formula & space group & system & functional & remark & result & expt. \\
\hline
potassium lead bismuth selenide (K$_{4}$Pb$_{3}$Bi$_{3}$Se$_{10}$) & C2/m & - & r2SCAN+rVV10 & - & volume 29.6 Å³ per atom & - \\
Ti2ReB3 & Cmcm & - & r²SCAN & - & density 8.68 g/cm³; energy above competing phases 74 meV/atom; cohesive energy 6.78 eV/atom; states at Fermi level 0.24 per eV per atom & - \\
lanthanum rhodium tin sulfide (LaRh$_{3}$SnS$_{2}$) & R$\bar{3}$m & - & PBE & - & net magnetic moment 0.00 μB per atom & - \\
potassium arsenide (K$_{3}$As) & P6$_{3}$/mmc & - & r2SCAN+rVV10 & - & density 2.19 g/cm³; energy above competing phases -95 meV/atom; cohesive energy 1.93 eV/atom & density = 2.14 g/cm³ (hexagonal, calculated from crystal structure) \\
Fe3CrO6 & R-3 & - & r²SCAN & - & largest atomic moment 3.77 μB; magnetisation 0.24 T; lead of parallel spins over the best other order -307 meV per magnetic atom & - \\
titanium oxide (TiO$_{2}$) & P2$_{1}$/c & - & HSE06 & - & theoretical band gap 3.92 eV & TiO2 (anatase, I41/amd): band gap = 3.15 eV \\
lithium ruthenium hydride (Li$_{2}$RuH$_{8}$) & I$\bar{4}$2m & - & r2SCAN+rVV10 & - & volume 7.9 Å³ per atom & - \\
Sn$_{2}$SeCl$_{2}$ & P$\bar{3}$m1 & - & r2SCAN+rVV10 & - & volume 28.3 Å³ per atom & - \\
SBr$_{2}$ & I4$_{1}$md & - & r2SCAN+rVV10 & - & density 3.37 g/cm³; cohesive energy 1.92 eV/atom & - \\
potassium cobalt selenide (KCo$_{2}$Se$_{2}$) & I4/mmm & double counting: fixed, kelvin: 600 & PBEsol+DMFT at 600 K with a fixed double counting, paramagnetic & - & paramagnet's gap by DMFT 0.0 eV; mass enhancement by DMFT 4.5; electronic heat capacity coefficient γ by DMFT, per formula unit 97.5 mJ/(mol K²); paramagnet's largest lasting local moment along one axis by DMFT 1.6 μB; largest instantaneous local moment along one axis by DMFT 1.92 μB & - \\
cadmium manganese oxide (Cd$_{2}$Mn$_{3}$O$_{8}$) & R$\bar{3}$m & - & PBEsol & - & volume 11.2 Å³ per atom & Cd2Mn3O8 (C2/m): volume = 11.22 Å³/atom (diffraction) \\
beta-ZnCePO & - & - & r²SCAN & - & density 5.84 g/cm³; energy above competing phases -73 meV/atom; cohesive energy 4.96 eV/atom & - \\
cesium platinum phosphide (Cs$_{2}$PtP$_{6}$) & P$\bar{3}$1m & - & r²SCAN & - & formation energy -0.46 eV per atom & - \\
iron titanium oxide (FeTiO$_{3}$) & Immm & - & r2SCAN+U & - & formation energy -2.47 eV per atom & FeTiO3 (ilmenite, R-3): formation enthalpy = -1233.3 kJ/mol, or -2.5564 eV/atom (298 K) \\
lithium fluoride (LiF) & Amm2 & - & r²SCAN & - & net magnetic moment 0.00 μB per atom & - \\
KBe2(BO3)F2 & R32 & - & PBEsol & - & formation energy -2.86 eV per atom & - \\
Cs2MnFeAs2 & P-4m2 & - & r2SCAN+rVV10 & the magnetic order is undecided & largest atomic moment 3.90 μB; magnetisation 0.00 T; size of the spin polarisation at Fermi level 0.0 %; lead of parallel spins over the best other order -248 meV per magnetic atom & - \\
protactinium uranium oxide (PaUO$_{5}$) & Ima2 & - & r2SCAN+rVV10 & the magnetic order is undecided & net magnetic moment 0.14 μB per atom & - \\
CdCu$_{2}$SiS$_{4}$ & I$\bar{4}$2m & - & HSEsol & - & formation energy -0.68 eV per atom & - \\
Hg$_{2}$NaO$_{2}$I & P6$_{2}$22 & - & HSE06 & - & theoretical least direct gap 2.70 eV & - \\
FeHfB$_{2}$O$_{6}$ & R$\bar{3}$ & - & PBE & - & net magnetic moment 0.00 μB per atom & - \\
barium lutetium nickel oxide (BaLu$_{2}$NiO$_{5}$) & Pnma & - & r2SCAN+U & - & net magnetic moment 0.00 μB per atom & - \\
LaOI & P4/nmm & - & r2SCAN+rVV10 & - & shear modulus 23 GPa; Young's modulus 56 GPa & - \\
BaBiO2Cl & Cmcm & - & r2SCAN+rVV10 & - & formation energy -2.31 eV per atom & - \\
K$_{4}$CO$_{5}$ & P2$_{1}$/m & - & PBEsol & - & net magnetic moment 0.00 μB per atom & - \\
intermetallic TaZn$_{5}$Ga$_{3}$ & Cmcm & - & r²SCAN & - & density 8.86 g/cm³; energy above competing phases 78 meV/atom; cohesive energy 2.69 eV/atom; states at Fermi level 0.32 per eV per atom & - \\
FePO4 & I-4 & start: HSE06 & spin-polarised G0W0 from HSE06 (with PBEsol+U's spin-orbit coupling added) & - & band gap by G0W0 from HSE06 with spin-orbit coupling 6.53 eV; splitting of the conduction edge between the spins by G0W0 from HSE06 with spin-orbit coupling 0.00 eV; margin from the conduction edge up to the lowest empty d level by G0W0 from HSE06 with spin-orbit coupling 0.00 eV & - \\
ScRh6P4 & P-6m2 & - & r²SCAN & - & volume 13.8 Å³ per atom & - \\
zinc cobalt selenide (ZnCoSe$_{2}$) & I$\bar{4}$2d & - & r2SCAN+rVV10 & - & volume 21.7 Å³ per atom & - \\
PbAs$_{2}$O$_{6}$ & P$\bar{3}$1m & - & HSEsol & - & theoretical band gap 4.05 eV & - \\
magnesium gallium telluride (MgGa$_{2}$Te$_{4}$) & I$\bar{4}$2m & - & rev-vdW-DF2 & - & formation energy -0.44 eV per atom & - \\
TiV2MoC4 & P3m1 & - & r²SCAN & - & formation energy -0.53 eV per atom & - \\